[HSE] GaIn₂LuO₆ (space group P6̄m2): computed band gap = 2.94 eV
[GGA-PBEsol] CdAuPdPt (space group P2/m), +1.5% biaxial strain in the (001) plane: lattice constant a = 4.915 Å, lattice constant b = 2.931 Å, lattice constant c = 4.838 Å, density = 15.42 g/cm³, mean distance to the nearest neighbour = 2.821 Å, shortest distance from Au to its first shell of neighbours = 2.821 Å
[HSE06@PBE] HfSiC2 (space group P63mc), +1.5% biaxial strain in the (0001) plane: computed band gap = 1.94 eV
[GGA-PBE] Hg₂MgSeTe₂ (space group P3m1), +2.25% shear strain between [0001] and [11-20]: computed band gap = 0.00 eV
[r²SCAN] BaGa2ZrO6 (space group P4/mmm): hole mass (harmonic mean over directions) = 1.180 m_e
[HSE] Al₂SSe₂ (space group P3m1), at 3 GPa: computed smallest direct gap = 2.005 eV
[PET-OMAD-S (machine-learned potential)] Zr₂HfO₆ (space group I4/mmm): volume = 10.7 Å³ per atom
[rev-vdW-DF2+U] Ti₂Sr₂Sb₂OF₂ (space group I4/mmm), +0.5% biaxial strain in the (001) plane: density of states within about 0.2 eV of the Fermi level = 0.383 states/eV per atom
[GGA-PBE] barium iron niobate (space group Amm2), no spin: lattice constant a = 7.969 Å, lattice constant b = 5.719 Å, lattice constant c = 5.719 Å, density = 6.618 g/cm³, mean distance to the nearest neighbour = 2.143 Å
[GGA-PBEsol] norsethite MgBaC₂O₆ (space group R3̄m): volume = 12.0 Å³ per atom [experiment: volume 12.21 Å³/atom (diffraction)]
[GGA-PBE] In2GaAl2P5 (space group Cm), -2% biaxial strain in the (001) plane: hole mass (harmonic mean over directions) = 0.253 m_e, energy relative to the unstrained cell = 7.442 meV/atom, mean in-plane stress, positive in tension = -2.654 GPa
[GGA-PBE] ZrHfS₂Se₂, 2D sheet, +1.5% biaxial strain in its plane: energy relative to the unstrained cell = 4.608 meV/atom, mean in-plane stress, positive in tension = 1.200 N/m
[GGA-PBEsol] TiLa₂MgO₆ (space group P2₁/c), +1.6% uniaxial strain along [100], other dimensions held: mean distance to the nearest neighbour = 2.062 Å, shortest distance from La to its first shell of neighbours = 2.397 Å, longest distance from La to its first shell of neighbours = 2.797 Å
[PET-OMAD-S+D3(BJ) (machine-learned potential)] Al₂AsSb (space group P4̄m2): volume = 25.1 Å³ per atom
[r²SCAN] 1T-tin disulfide (remark: doubtful: it includes the strain energy of another functional's geometry): energy of formation = -0.49 eV per atom [experiment: formation enthalpy -153.6 kJ/mol (hexagonal, 298.15 K)]
[rev-vdW-DF2] VW₃S₈ (space group P6̄m2): density of states within about 0.4 eV of the Fermi level = 0.173 states/eV per atom, spin polarisation near the Fermi level = -16.98 %, largest spin moment on one atom = 0.625 μB